When KBaMo6S6 (space group P-6) is calculated with DFT (r2SCAN), the theoretical bandgap energy is 0.00 eV.

We ran HSE12s on L12 AgCu3 (space group Pm-3m) and found that its bulk modulus B is 104 GPa.

We ran SevenNet-0 (machine-learned potential) on CoAl5 (space group P-62m) (remark: without LO-TO splitting) and found that its highest optical phonon frequency at Γ is 336 cm⁻¹.

When InWN3 (space group Pmc2_1) (+2% (001) biaxial strain) is calculated with DFT-PBEsol, the median optical transition energy is 3.532 eV, the strain-induced change in total energy is 5.528 meV per atom and the average in-plane stress (tensile positive) is 3.357 GPa.

When BaCuO2 (space group Cmmm) (+1.6% uniaxial strain along [010]) is calculated with r²SCAN+rVV10, the strain-induced change in total energy is 2.767 meV per atom and the uniaxial tensile stress (negative in compression) is 3.675 GPa.

We ran PET-OMat-S (machine-learned potential) on BaNiO3 (space group P63mc) (-1% biaxial strain in the (10-10) plane) and found that its mean atomic volume is 13.4 Å3/atom. In experiments on unstrained BaNiO3 (P63mc), the volume is 13.20 Å³/atom (diffraction).

We ran SevenNet-l3i5 (machine-learned potential) on Mg2CdSnSe4 (space group Fmmm) and found that its bulk modulus B is 55 GPa.

We ran GW (G0W0@HSE06) on Be2Sn2P3Sb (space group C2) and found that its theoretical bandgap energy is 1.18 eV.